Sc4C3N (Pm-3m), neutral C interstitial, 32-atom cell / GGA-PBEsol / maximum atomic displacement in the host lattice 0.499 Å
AlGa4AsSb4 (No. 8) / PET-OMAD-S (machine-learned potential) / polycrystalline P-wave velocity 4.131 km s⁻¹ / transverse elastic wave velocity in the polycrystal 2.357 km s⁻¹ / Debye temperature (elastic) 258.7 K
In2Ga2P3Sb (No. 38), point defect Si_{P} (site 1 of 2), 8.33% Si substitution / GGA-PBEsol / lattice parameter along the a axis 4.116 Å / unit-cell parameter b 8.120 Å / c 11.86 Å / mean distance between the dopant and its 4 nearest neighbours 2.506 Å / relative change in mean atomic volume 0.093 %
B4Sb3P (No. 215) / HSE06@PBE / calculated electronic band gap 1.3 eV
Mg4I3Br5, sheet / HSE06@PBE / valence band maximum below the vacuum level 6.9 eV
Co2GeS2Se (No. 4) / GGA-PBEsol / ΔHf -0.5 eV atom⁻¹
SnO2 (No. 154), (0001)-oriented surface, film thickness 8.4 Å / GGA-PBEsol / specific surface energy 0.5 J/m2
MgPbCSe (No. 160), neutral point defect C_{Se}, 28 atoms per supercell, pure elements as reference / PET-MAD-S 1.6 (machine-learned potential) / defect formation energy 4.1 eV
Hf4CN (No. 65), (010)-oriented surface, film thickness 7.6 Å / r2SCAN+rVV10 / density of states N(E) averaged over approximately EF ± 0.2 eV 0.742 states/eV per atom
NbOBrI (No. 5), atomically thin sheet, 1-layer slab / HSE / calculated electronic band gap 1.9 eV
ordered LiMg0.75Hg0.25 (No. 229) / r²SCAN / bulk elastic modulus 30 GPa
4H-Au, (0001)-oriented surface, film thickness 16.7 Å / rSCAN (remark: doubtful: it includes the strain energy of another functional's geometry) / specific surface energy 0.8 J/m2 [observed: Au (Fm-3m): mean surface energy = 1.39 J/m² (at melting point)]
BeZrB (P-6m2), (11-20) surface, 8.5 Å film / r²SCAN / work function Φ 3.7 eV
K2AgBi (No. 63) / MACE-MPA-0 (machine-learned potential) / volume per atom 37 Å³ per atom [observed: K2AgBi (C2221): volume = 35.01 Å³/atom (diffraction)]
half-Heusler YPtSb / PET-OMAD-S (machine-learned potential) / volume per atom 23 Å³ per atom [observed: volume = 23.05 Å³/atom (diffraction)]
TiCo (Pm-3m) / DFT-LDA (remark: doubtful) / magnetic moment 0.0 μB/atom
NaTl, film with its surfaces parallel to the (110) planes, around 8 Å in thickness / r²SCAN / work function Φ 3.1 eV
cubic Laves phase ZrNi2, point defect Y_{Zr}, substituted fraction x = 1/8 / PET-OMAD-S (machine-learned potential) / ΔE_sub 0.2 eV
ordered Cd0.5Zn0.5Te (No. 160), point defect I_{Te} (next to 3 Cd and 1 Zn), substituted fraction x = 1/14 / GGA-PBE / lattice parameter along the a axis 4.544 Å / c 22.50 Å / mean distance between the dopant and its 4 nearest neighbours 3.033 Å / relative change in mean atomic volume 2.163 %
FeNiB2 (Pmn21) / r²SCAN (remark: doubtful) / density of states N(E) averaged over approximately EF ± 0.2 eV 0.268 states/eV per atom
β1-NiZn (P4/mmm), neutral Zn vacancy, 32-atom cell, Zn-rich / r2SCAN+rVV10 (remark: doubtful: it includes the strain energy of another functional's geometry) / defect formation energy 2.3 eV
omega-phase Ti, (11-20)-oriented surface, film thickness 9.1 Å / DFT-LDA / density of states N(E) averaged over approximately EF ± 0.2 eV 1.609 states/eV per atom
Si2CO2 (I-4m2), sheet, 1 layer / PBE+D3(BJ) / ΔHf -1.5 eV atom⁻¹
BiSbSeTe2 (No. 160), atomically thin sheet, 1-layer slab / PBE+D3(BJ) / calculated electronic band gap 0.8 eV